Formula  Space group  System  Method  Remark  Highest phonon wavenumber at q = 0 (without LO–TO splitting) [cm-1]  observed
In2Ba3O5Se  P4/mmm, no. 123  -  HSE12s  without LO-TO splitting  716  -
SiO2 (silicon dioxide)  P6_322, no. 182  +0.8% [0001] uniaxial strain  Vashishta (force field)  without LO-TO splitting  579  unstrained SiO2 (rutile (stishovite), P42/mnm): highest zone-centre phonon = 967 cm⁻¹ (Raman scattering)
TlMoOCl4  C2, no. 5  +0.75% (100) biaxial strain  r2SCAN+rVV10  without LO-TO splitting  894  -
LaBa2SbO6  C2/m, no. 12  -  r2SCAN+D3(BJ)-ATM  without LO-TO splitting  727  -
AlB2  P6/mmm  -  HSE06  doubtful: the k-mesh, or the interpolation on it, may be too coarse; without LO-TO splitting  995  highest zone-centre phonon = 980 cm⁻¹ (hexagonal AlB2-type, Raman scattering)
L12 trinickel aluminide  -  +1% [001] uniaxial strain  PBEsol  without LO-TO splitting  343  -
WRuIrRh intermetallic  Pmmm, no. 47  -  PBEsol  without LO-TO splitting  212  -
LuScIn4S8  C2/m  -3% biaxial strain in the (010) plane  r2SCAN  without LO-TO splitting  306  -